Li$_{2}$SOH$_{2}$ (Pmn2$_{1}$) was studied in RPA@r2SCAN (remark: doubtful: it includes the strain energy of another functional's geometry), where its formation energy equals -1.27 eV/atom.
W$_{4}$InAlCu$_{2}$O$_{16}$ (C2) was studied in HSE, where its formation energy equals -1.94 eV/atom.
AlIr (P4/mmm) was studied in OFR2, where its formation energy equals -0.96 eV/atom. Experiment gives AlIr (Pm-3m) a formation enthalpy of -185 kJ/mol, or -0.961 eV per atom (give or take 0.018, by direct synthesis calorimetry).
ordered AlAs$_{0.5}$Sb$_{0.5}$ (Pmn2$_{1}$) was studied in GGA-PBEsol, where its formation energy equals -0.26 eV/atom.
Within WC, Mo$_{2}$WTa$_{2}$ (I4mm) (remark: doubtful: it includes the strain energy of another functional's geometry) is found to have a formation energy of -0.17 eV/atom.
Within DFT-LDA, AsBr5Rb2 (I4mm, No. 107) is found to have a formation energy of -1.46 eV/atom.
Within r²SCAN, Zn4Se3Te (Pmm2) is found to have a formation energy of -0.76 eV/atom.
Within GGA-PBEsol, Bi$_{2}$PbSrLi$_{2}$ (P-3m1) is found to have a formation energy of -0.58 eV/atom.
Within GGA-PBEsol, LaGeN$_{2}$F (Cmcm) is found to have a formation energy of -1.16 eV/atom.
HgCaSrF$_{6}$ (Imm2) was studied in DFT-LDA (remark: doubtful: it includes the strain energy of another functional's geometry), where its formation energy equals -3.30 eV/atom.
Within PET-OMat-S (machine-learned potential), IrMn$_{2}$B$_{2}$ (Cmmm) is found to have a formation energy of -0.37 eV/atom.
Within r²SCAN, Ti$_{4}$SiO (P2/m) is found to have a formation energy of -1.03 eV/atom.
Within PET-OMAD-S (machine-learned potential), ZrAuIn (F-43m) is found to have a formation energy of -0.52 eV/atom.
Within GGA-PBEsol, AgBa$_{2}$LiBr$_{6}$ (R3) is found to have a formation energy of -1.79 eV/atom.
cesium arsenide (Cs$_{3}$As) (Fm-3m) was studied in PET-OMAD-S (machine-learned potential), where its formation energy equals -0.28 eV/atom.
K2TeI6 (Fm-3m) was studied in PET-MAD-S 1.6 (machine-learned potential), where its formation energy equals -1.00 eV/atom.
Within RPA@r2SCAN, AlGa$_{2}$YN$_{4}$ (I-4) is found to have a formation energy of -0.98 eV/atom.
Within r²SCAN, NaKAsH (P3m1) is found to have a formation energy of -0.44 eV/atom.
ordered PbS$_{0.25}$Te$_{0.75}$ (R3m) was studied in GGA-PBEsol, where its formation energy equals -0.19 eV/atom.
Within r²SCAN, MoWTiTa (F-43m) is found to have a formation energy of -0.05 eV/atom.
AlCuY (P-62m) was studied in rev-vdW-DF2, where its formation energy equals -0.49 eV/atom.
Within r²SCAN, Ti2PtPdGa2 (P-6m2) is found to have a formation energy of -0.79 eV/atom.
Within DFT-LDA, Sr$_{2}$BaSb$_{2}$ (P-3m1) is found to have a formation energy of -1.07 eV/atom.
Within GGA-PBEsol, Cr5MoSi2 (P-4m2) is found to have a formation energy of -0.35 eV/atom.
HfAl2Mn3 (P4/mmm) was studied in GGA-PBEsol (remark: doubtful: it relaxed to a cell whose proportions differ from the given one's by over 8%), where its formation energy equals -0.17 eV/atom.
Within HSE, Ti2Al (P63/mmc) (remark: doubtful: it includes the strain energy of another functional's geometry) is found to have a formation energy of -0.35 eV/atom.
mercury(II) hexafluorosilicate (HgSiF$_{6}$) (R-3) was studied in r2SCAN+rVV10, where its formation energy equals -2.78 eV/atom.
Within GGA-PBEsol, TaSi$_{4}$C$_{5}$ (P3m1) is found to have a formation energy of -0.10 eV/atom.
GaHf$_{4}$Si (I422) was studied in MACE-MPA-0 (machine-learned potential), where its formation energy equals -0.58 eV/atom.
Mg5OTe4 (I-4m2) was studied in DFT-LDA (remark: doubtful: it includes the strain energy of another functional's geometry), where its formation energy equals -1.12 eV/atom.
Within DFT-LDA, HfGe$_{2}$TiO$_{8}$ (Cmm2) is found to have a formation energy of -2.75 eV/atom.
Within GGA-PBEsol, Fe3RuGa12 (Amm2) is found to have a formation energy of -0.30 eV/atom.